{"compound": "LiAlO2 (lithium metaaluminate)", "space_group": "No. 156", "experimental value": "LiAlO2 (P41212): volume 10.52 Å³/atom (diffraction)", "method": "DFT (r2SCAN)", "mean atomic volume [Å^3/atom]": 10.1}
{"compound": "hcp cobalt metal", "method": "revPBE", "remark": "without LO-TO splitting", "top zone-centre optical mode [cm^-1]": 218}
{"compound": "ordered Sn0.5Ge0.5", "space_group": "No. 194", "method": "DFT-PBEsol", "remark": "doubtful: it relaxed to a cell whose proportions differ from the given one's by over 8%", "calculated E_gap [eV]": 0.00}
{"compound": "ordered In0.5Ga0.5N", "space_group": "No. 156", "system": "-1% strain applied along the [11-20] axis", "experimental value": "In0.5Ga0.5N (alloy, wurtzite, P63mc): band gap 1.75 eV (film, 295 K, optical absorption)", "method": "GLLB-SC", "calculated E_gap [eV]": 1.02}
{"compound": "ordered Sn0.75Ge0.25Se", "space_group": "No. 74", "method": "mBJ", "effective mass of electrons [m_0]": 0.17}
{"compound": "Au2ZnGeS4", "space_group": "No. 121", "method": "DFT-PBEsol", "ΔEf [eV per atom]": -0.23}
{"compound": "ThWB4", "space_group": "No. 65", "method": "DFT (r2SCAN)", "mean atomic volume [Å^3/atom]": 11.4}
{"compound": "ScInGe", "space_group": "No. 216", "method": "DFT-PBE", "mean atomic volume [Å^3/atom]": 25.2}